DFT results

orthorhombic gallium ferrite by r2SCAN meta-GGA => total magnetic moment per atom 0.00 μB/atom [observed: saturation moment per atom 0.09 μB (orthorhombic Pc2_1n, ceramic, 5 K, vibrating sample magnetometry)]
half-Heusler TiFeSb by r2SCAN meta-GGA => average volume per atom 18.0 Å^3/atom
LiSiON [Pca21] by HSE06 hybrid DFT => calculated band gap Eg 7.14 eV
Mg1 N3 Sc1 Zr1 [Cmcm, No. 63] by AFQMC on cohesion (with the RPA's size correction) => auxiliary-field QMC cohesive energy E_coh 6.09 eV atom⁻¹, correlation fraction of the cohesive energy (E_coh^corr/E_coh) 39 %
B1 Ga1 O5 Si1 [P21, No. 4] by r2SCAN meta-GGA => formation energy from the elements -2.54 eV atom⁻¹
O2 Pt1 Zn1 [P41212, No. 92] by r2SCAN meta-GGA => mass density 9.92 g/cm^3, decomposition energy ΔEd (compound minus competing phases) 49 meV per atom, crystal binding energy relative to isolated atoms 4.24 eV atom⁻¹
zircon-type LuPO4 [I41/amd] by AFQMC on the volume (against r2SCAN) => AFQMC volume correction 1.1 %
B2 Fe2 Mn1 Pt1 [I41md, No. 109] by r2SCAN meta-GGA => total magnetic moment per atom 0.00 μB/atom